Computed values

When Rb2(OH)2·H2O [P42cm] is calculated with r²SCAN+rVV10, the volume is 16.2 Å³/atom.
When YMn3O6 [Pban] is calculated with r²SCAN, the largest atomic moment is 3.22 μB, the magnetisation is 0.41 T and the lead of parallel spins over the best other order is -97 meV per magnetic atom.
We ran r²SCAN on Hf2RuIr [Fm-3m] and found that its magnetic moment is 0.17 μB/atom.
When Li13Si3 [Pm-3m] is calculated with GGA-PBE, the magnetic moment is 0.00 μB/atom.
We ran r²SCAN+U on VOCl [Pmmn] and found that its density is 3.31 g/cm³ and its energy above competing phases is -33 meV/atom. Measurements on it find a density of 3.45 g/cm³ (X-ray density).
When FeRuTe4 [P21/c] is calculated with r²SCAN, the volume is 21.5 Å³/atom.
When Sc2Se2S [C2/m] is calculated with HSE, the theoretical band gap is 1.73 eV.
When MnVCl6 [C2] is calculated with r²SCAN+U, the density is 2.63 g/cm³ and the energy above competing phases is 17 meV/atom.
When Lu2O2Se [P-3m1] is calculated with r²SCAN+rVV10, the volume is 16.0 Å³/atom.
When CsAuTeO5 [C2/m] is calculated with HSE, the theoretical band gap is 4.06 eV.
When VW4C4N [P3m1] is calculated with r²SCAN, the shear modulus is 276 GPa and the Young's modulus is 669 GPa.
We ran r²SCAN+rVV10 on Tl3ScBr6 [R-3] and found that its formation energy is -1.33 eV/atom.
We ran r²SCAN on AcSiO2N [P21] and found that its volume is 15.0 Å³/atom.
We ran GGA-PBE on ScMn2Pt4Ga [Cmmm] and found that its volume is 15.5 Å³/atom.
We ran r²SCAN on LaAcTi2O6 [R32] and found that its magnetic moment is 0.20 μB/atom.
When AgBiCr2O6 [R3] (transition: Curie) is calculated with r²SCAN linear response, Monte Carlo, the Curie temperature by linear response is 372 K.
When La2Ti3O9 [P-3m1] is calculated with r²SCAN, the bulk modulus is 200 GPa.
When Y3Ni4Si4 [Immm] is calculated with r²SCAN, the bulk modulus is 128 GPa.
When K7Gd4Cu4Mo8O40 [P1] is calculated with r²SCAN, the volume is 15.6 Å³/atom.
When Cs4P2O7 [Cm] is calculated with r²SCAN, the formation energy is -2.38 eV/atom.
When CaB2O4 [C2] is calculated with r²SCAN, the theoretical band gap is 5.94 eV.
We ran r²SCAN on KCuAs [P63/mmc] and found that its density is 3.99 g/cm³, its energy above competing phases is 83 meV/atom, its cohesive energy is 2.85 eV/atom and its states at Fermi level is 0.68 per eV per atom.
We ran r²SCAN on ThCl2F2 [C2/m] and found that its volume is 22.1 Å³/atom.
We ran HSE06 with spin-orbit coupling on rock-salt PbSe [Fm-3m] and found that its theoretical band gap is 0.15 eV. In the lab, it shows a band gap of 0.15 eV (12 K, laser emission).